Simulation summary

| crystal | space group | case | theory | remark | result | observed |
|---|---|---|---|---|---|---|
| AlBiCl6 | P312 | - | vdW-DF | - | formation energy -1.62 eV per atom | - |
| tetragonal Sn2Mn2Ca | I4/mmm, tetragonal | - | SCAN+rVV10 | - | mean density of states in a window of roughly ±0.2 eV centred on EF 0.354 states/eV per atom; maximum local spin moment 3.938 μ_B | - |
| monoclinic Sn2CdZnP2As2 | C2, monoclinic | - | hybrid DFT (HSE06) | - | average distance between Cd and its 4 nearest neighbours 2.602 Å; average distance between Zn and its 4 nearest neighbours 2.458 Å | - |
| tetragonal CdAuCuSiTe4 | I-4, tetragonal | - | hybrid DFT (HSE06) | - | computed direct gap Eg,dir 0.894 eV | - |
| rhombohedral Mn | R-3m, rhombohedral | under an applied pressure of 15 GPa | DFT (PBEsol) | - | lowest optical phonon frequency at Γ (imaginary shown as negative) 141.7 cm-1 | - |
| monoclinic LaS2 | C2/m, monoclinic | - | PET-OMat-S (machine-learned potential) | - | lowest optical phonon frequency at Γ (imaginary shown as negative) 67.23 cm-1 | - |
| CaZnSn | P63mc | at 1 GPa | hybrid DFT (HSE06) | - | lowest optical phonon frequency at Γ (imaginary shown as negative) 91.65 cm-1 | - |
| cubic Ca3SiO5 | P-43m, cubic | - | DFT (LDA) | - | electron effective mass m* 0.44 m0 | - |
| monoclinic MgSbSeSI | C2/m, monoclinic | - | DFT (r2SCAN) | - | static relative permittivity 27.0 | - |
| TlBiSTe | R3m | on the lattice of KBiSTe | DD-RSH-CAM | - | computed direct gap Eg,dir 0.923 eV | - |
| cubic In4Cu | Pm-3m, cubic | - | r²SCAN-L | doubtful | mean density of states in a window of roughly ±0.2 eV centred on EF 0.388 states/eV per atom | - |
| Mg3ZnO4 | P-6m2 | +1.5% biaxial strain in the (0001) plane | hybrid DFT (HSE06) | - | computed direct gap Eg,dir 4.382 eV | - |
| cubic In2BaO4 | Fd-3m, cubic | under an applied pressure of 6 GPa | DFT (LDA) | - | computed direct gap Eg,dir 1.984 eV | In2BaO4 (monoclinic, P21/c) at ambient pressure: band gap = 2.8 eV (powder, diffuse reflectance) |
| Zr3Co6Al2In | Immm | - | PET-OMat-S (machine-learned potential) | - | polycrystalline shear modulus in the Voigt-Reuss-Hill approximation 77.42 GPa; Young's modulus (Voigt–Reuss–Hill average) 197.9 GPa; max. Γ phonon freq. (computed cell) 300.7 cm-1; enthalpy of mixing ΔH_mix from the Fm-3m end members ZrCo2Al and ZrCo2In 3.733 meV/atom; ν (Hill average) 0.278; longitudinal sound speed in the polycrystalline material 5.747 km/s | - |
| cubic RhMnTiGe | F-43m, cubic | biaxially strained by +0.8% in the (001) plane | DFT (PBEsol) | without LO-TO splitting | maximum zone-center phonon frequency (no LO-TO splitting) 263 cm-1 | - |
| tetragonal Nb2Hf2CN3 | P4/mmm, tetragonal | - | DFT (PBEsol) | - | C33 637.0 GPa; C44 121.5 GPa; ν (Hill average) 0.257; longitudinal sound speed in the polycrystalline material 6.928 km/s; polycrystalline shear wave velocity 3.961 km/s; Debye characteristic temperature from elastic data 587.5 K | - |
| PbH2CdO2Cl2 | P3m1 | - | WC | - | C13 42.35 GPa; C33 66.36 GPa; C44 14.67 GPa; ν (Hill average) 0.380; longitudinal sound speed in the polycrystalline material 3.589 km/s; polycrystalline shear wave velocity 1.577 km/s | - |
| orthorhombic AlIn3P2As2 | Amm2, orthorhombic | ε_[001] = +1.5%, uniaxial | r²SCAN+D3(BJ) | - | strain energy Es 1.112 meV/atom; tension-positive uniaxial stress 0.957 GPa | - |
| tetragonal ZnPt2Sc | I4/mmm, tetragonal | ε_[100] = -2.25%, uniaxial | DFT (PBEsol) | - | lowest optical phonon frequency at Γ (imaginary shown as negative) 104.2 cm-1 | - |
| rhombohedral CNH6F | R3m, rhombohedral | - | DD-r²SCANH | - | computed Eg 11.31 eV | - |
| orthorhombic SeO2 | Pmc21, orthorhombic | ε_[010] = +1%, uniaxial | r²SCAN+D3(BJ) | - | computed Eg 4.18 eV | - |
| IrCu7 | P4/mmm | - | DFT (LDA) | - | formation energy 0.06 eV per atom | - |
| TiWVC3 | P3m1 | -0.5% biaxial strain in the (10-10) plane | PET-OMAD-S (machine-learned potential) | - | average volume per atom 9.6 Å³/atom | - |
| monoclinic PbBaC4N4S4 | C2, monoclinic | - | hybrid DFT (HSE06) | - | computed Eg 3.88 eV | - |
| CdCN2 | I-42d | - | DFT (PBEsol) | - | average volume per atom 16.6 Å³/atom | CdCN2 (R-3m): volume = 13.10 Å³/atom (diffraction) |
| AgInTeSe | I212121 | - | DFT (r2SCAN) | - | average volume per atom 31.0 Å³/atom | - |
| rhombohedral Ga2AuLa | R-3m, rhombohedral | - | DFT (PBEsol) | - | electron-phonon resistivity at 300 K 30.8 μΩ cm | - |
| TaCo | Pm-3m | on the lattice of VCo | WC+SOC | - | mean density of states in a window of roughly ±0.2 eV centred on EF 1.315 states/eV per atom; average Fermi velocity 4.060 10⁵ m/s; maximum local spin moment 0.000 μ_B | - |
| tetragonal Mo7NbTa4 | I4/mmm, tetragonal | - | DFT (PBEsol) | - | bulk modulus B0 251 GPa | - |
| anticotunnite Li2O | - | biaxially strained by -1.2% in the (001) plane | r²SCAN+D3(BJ)-ATM | - | strain energy Es 1.388 meV/atom; average in-plane normal stress (+ tensile, − compressive) -2.560 GPa | - |
| tetragonal Mg5O2Te3 | I-4m2, tetragonal | - | r²SCAN+D4 | - | electron effective mass m* 0.25 m0 | - |
| tetragonal BaNaSF | P4/nmm, tetragonal | ε_[001] = +3.6%, uniaxial | DFT (r2SCAN) | - | average volume per atom 22.9 Å³/atom | - |